When Si2As2O (Cmc21) (-0.75% biaxial strain in the (100) plane) is calculated with PBEsol, the volume per atom is 19 Å³/atom. We ran PBEsol on ScAlIn2O6 (R3, rhombohedral) (-3% axial strain in the [0001] direction) and found that its volume per atom is 11 Å³/atom. When NbPtSi (Pnma) at ambient pressure is measured, the volume is 15.00 Å³/atom (diffraction). When NbPtSi (F-43m) (at 16 GPa) is calculated with r2SCAN, the volume per atom is 17 Å³/atom. When InSn (Pm-3m, cubic) is calculated with PBE, the volume per atom is 28 Å³/atom. When Ce (Fm-3m) is measured, the volume is 34.37 Å³/atom (diffraction). We ran PET-OMat-S (machine-learned potential) on Ce (Cmcm) and found that its volume per atom is 26 Å³/atom. Experimentally, Fe3Pt (Pm-3m) at ambient pressure has a volume of 12.97 Å³/atom (diffraction). We ran RPBE on L12 Fe3Pt (Pm-3m, cubic) (at 12 GPa) and found that its volume per atom is 13 Å³/atom. Measurements on unstrained Na3SbSe4 (I-43m) find a volume of 26.38 Å³/atom (diffraction). When cubic sodium selenoantimonate (I-43m, cubic) (-2.4% (001) biaxial strain) is calculated with SevenNet-0 (machine-learned potential), the volume per atom is 26 Å³/atom. As measured, Zr (P63/mmc) at ambient pressure has a volume of 23.28 Å³/atom (diffraction). We ran LDA on α-zirconium (at 2 GPa) and found that its volume per atom is 21 Å³/atom. When LiHgB2 (P-6m2, hexagonal) (at 6 GPa) is calculated with PET-OMAD-S (machine-learned potential), the volume per atom is 12 Å³/atom. As measured, unstrained TiO2 (P42/mnm) has a volume of 10.38 Å³/atom (diffraction). We ran Buckingham (force field) on titanium dioxide (Fd-3m, cubic) (+1.2% (001) biaxial strain) and found that its volume per atom is 26 Å³/atom. When hexagonal zinc metatitanate (+2.4% axial strain in the [11-20] direction) is calculated with rigid-ion Morse (force field), the volume per atom is 10 Å³/atom. When AlGa2P3 (Imm2) (at 8 GPa) is calculated with GFN1-xTB (tight binding), the volume per atom is 20 Å³/atom. Experiment gives PtZn (P4/mmm) at ambient pressure a volume of 14.40 Å³/atom (diffraction). We ran CHGNet 0.3.0 (machine-learned potential) on L10 PtZn (P4/mmm, tetragonal) (at 6 GPa) (remark: doubtful: it relaxed to a cell whose proportions differ from the given one's by over 8%) and found that its volume per atom is 14 Å³/atom. We ran PET-OMat-S (machine-learned potential) on BiRuFe2O6 (R3, rhombohedral) and found that its volume per atom is 12 Å³/atom. We ran PET-MAD-S 1.6 (machine-learned potential) on HfZr2TiO8 (I-42m) (+0.5% uniaxial strain along [110]) and found that its volume per atom is 11 Å³/atom. When Ba2PbSnO6 (P4/mmm, tetragonal) (-1.5% (001) biaxial strain) is calculated with PBE, the volume per atom is 15 Å³/atom.